First-principles data

1. NbVP2 (Imm2): PBE lattice parameter a 3.244 Å, unit cell dimension b 3.287 Å, c 11.05 Å, mass per unit volume 5.798 g/cm3, average nearest-neighbor distance ⟨dNN⟩ 2.448 Å, shortest V–neighbor distance in the first coordination shell 2.412 Å
2. mercuric chloride, free-standing 2D crystal: PBEsol average nearest-neighbor distance ⟨dNN⟩ 2.677 Å, height difference Δz between the highest and lowest atoms 2.901 Å, lattice parameter a 3.898 Å, ⟨d⟩ from the Hg site to its 6 NNs 2.677 Å
3. dolomite-type Mg0.5Cd0.5CO3: PBE lattice parameter a 4.846 Å, c 15.85 Å, mass per unit volume 3.967 g/cm3, average nearest-neighbor distance ⟨dNN⟩ 1.485 Å, shortest O–neighbor distance in the first coordination shell 1.298 Å, maximum distance from O to its first-shell neighbors 1.298 Å; vs experiment: a = 4.777, c = 15.641 Å (diffraction)
4. AlGe2TaO6 (P4/mmm, tetragonal), at 10 GPa: PBEsol volumetric strain -4.451 %